Computed values

When ordered Cd0.75Hg0.25S [Amm2, orthorhombic] ((010) plane strained biaxially by -1.5%) is calculated with HSE06+BSE, the median optical excitation energy is 4.671 eV. When C7H12Cl6N6O6 [C2, monoclinic] is calculated with r2SCAN0, the theoretical minimum direct band gap is 6.519 eV. When In3BSb4 [Amm2] is calculated with DFT (r2SCAN), the density is 5.710 g/cc, the avg. NN distance rNN is 2.576 Å, the a is 4.395 Å, the lattice parameter b is 8.837 Å, the length of lattice vector c is 12.61 Å and the average first-shell bond length around the Sb site is 2.600 Å. We ran DFT (PBEsol) on O6RbSbV2 [I-42m, tetragonal] and found that its magnetic moment is 0.05 μB per atom. When wurtzite germanium carbide ((0001) plane strained biaxially by -1.5%) is calculated with GW (G0W0 from PBE), the theoretical minimum direct band gap is 4.405 eV. When Nb2Pd3S8 [P-3m1, trigonal] is calculated with HSE06+D3(BJ), the theoretical minimum direct band gap is 2.342 eV. We ran hybrid DFT (HSE06) on AgAuBa2F2Te2 [P-4m2, tetragonal] and found that its theoretical minimum direct band gap is 1.809 eV and its harmonic mean of the directional hole effective masses is 0.485 mₑ. When AuCa2Pt [Amm2, orthorhombic] is calculated with DFT (r2SCAN) (remark: without LO-TO splitting), the highest optical phonon frequency at Γ is 207 1/cm. We ran hybrid DFT (HSE06) on Ta2Ni3PdAu2 [I212121] (remark: doubtful: it includes the strain energy of another functional's geometry) and found that its E_f is -0.20 eV per atom. We ran MACE-MPA-0 (machine-learned potential) on Co6Rh [C2/m, monoclinic] and found that its minimum optical phonon frequency ω_min at the Γ point (imaginary modes negative) is 113.0 1/cm. We ran DFT (PBEsol) on a free-standing 2D crystal of HfSSe (remark: doubtful) and found that its CBM depth below vacuum is 5.64 eV. We ran r2SCAN+rVV10 on MoZn [I4/mmm, tetragonal] ((100) plane strained biaxially by +2%) and found that its density of states within about 0.2 eV of the Fermi energy is 0.339 states/eV per atom, its energy difference ΔE with respect to the unstrained lattice is 11.48 meV atom⁻¹ and its ⟨σ∥⟩ (tension positive) is 6.015 GPa. We ran DFT (LDA) on F6PaRb [Cmme, orthorhombic] (remark: doubtful) and found that its harmonic mean of the directional hole effective masses is 5.280 mₑ. We ran DFT (LDA) on Nb3Ru4In [R-3m] (+0.75% biaxial strain in the (0001) plane) and found that its density of states within about 0.2 eV of the Fermi energy is 1.088 states/eV per atom. When AsGaIn3Sb3 [R3m, rhombohedral] (+1.6% biaxial strain parallel to (10-10), zero out-of-plane strain) is calculated with DFT (PBEsol), the energy difference ΔE with respect to the unstrained lattice is 5.137 meV atom⁻¹ and the ⟨σ∥⟩ (tension positive) is 1.633 GPa. We ran MACE-MPA-0 (machine-learned potential) on Pt2RhRu3 [P3m1, trigonal] and found that its E_f is 0.01 eV per atom. When molysite (FeCl3) [R-3] is calculated with hybrid DFT (HSE06) (remark: not the ground state), the magnetic moment is 1.25 μB per atom. When Al4CuMn3 [Pmmm, orthorhombic] ((001) plane strained biaxially by -1.2%) is calculated with DFT (PBEsol), the density of states within about 0.2 eV of the Fermi energy is 0.808 states/eV per atom, the near-EF spin polarization is -51.26 %, the highest spin magnetic moment among all atomic sites is 1.912 Bohr magnetons, the energy difference ΔE with respect to the unstrained lattice is 4.188 meV atom⁻¹ and the ⟨σ∥⟩ (tension positive) is -4.476 GPa. When iron trigallide [P4_2/mnm, tetragonal] is calculated with r2SCAN-L (remark: doubtful: it includes the strain energy of another functional's geometry), the E_f is -0.17 eV per atom. In the lab, it shows a formation enthalpy of -99.2 kJ/mol, or -0.257 eV/atom (powder, 298 K, direct synthesis calorimetry). We ran PET-MAD-S 1.6+D3(BJ) (machine-learned potential) on C28H20N2O2S2 [P2_1/c, monoclinic] and found that its average volume per atom is 9.9 Å^3/atom. In the lab, C28H20N2O2S2 (P21/c) shows a volume of 10.08 Å³/atom (123 K, diffraction). When Bi2Zn [P-3m1, trigonal] (shear strain of +1.8% between the [1-100] and [0001] directions) is calculated with PET-OMat-S (machine-learned potential) (remark: doubtful: it relaxed to a cell whose proportions differ from the given one's by over 8%), the energy difference ΔE with respect to the unstrained lattice is -0.419 meV atom⁻¹ and the shear stress is -0.078 GPa. When Fe2MnPd2Pt [P4mm, tetragonal] (cell parameters taken from MnFe2PtNi2) is calculated with hybrid DFT (HSE06), the magnetic moment is 0.00 μB per atom. We ran DFT (PBEsol) on Cd2SeTe [R3m] and found that its average volume per atom is 31.1 Å^3/atom. We ran DFT (PBEsol) on RuIr4Ni5 [P3m1] and found that its magnetic moment is 0.22 μB per atom. We ran GW (G0W0 from HSE06) on Al4InN7Sc2 [R3m, rhombohedral] ((0001) plane strained biaxially by +1%) and found that its theoretical bandgap is 3.04 eV. When GeSbSe [C2/m] is calculated with DFT (LDA), the theoretical bandgap is 0.00 eV. When CoCu [P-3m1, trigonal] is calculated with PET-OMat-S (machine-learned potential), the E_f is 0.21 eV per atom. We ran vdW-DF-cx on ZrMo2O8 [C2/m] and found that its harmonic mean of the directional hole effective masses is 2.207 mₑ. We ran DFT (PBEsol) on CdOsF6 [R-3] and found that its near-EF spin polarization is -100 % and its highest spin magnetic moment among all atomic sites is 0.985 Bohr magnetons. We ran DFT (r2SCAN) on CdI6K2Sn [R3, rhombohedral] and found that its average volume per atom is 42.9 Å^3/atom. We ran PET-MAD-S 1.6 (machine-learned potential) on Au2Cs3I [C2/c, monoclinic] and found that its transverse sound velocity vt of the polycrystalline aggregate is 0.999 km s⁻¹ and its θD from the mean sound velocity is 89.39 K. We ran r2SCAN+D3(BJ) on Pt2S7Se3Zr3 [P3m1, trigonal] and found that its a is 3.650 Å, its length of lattice vector c is 28.30 Å, its density is 5.721 g/cc and its avg. NN distance rNN is 2.527 Å.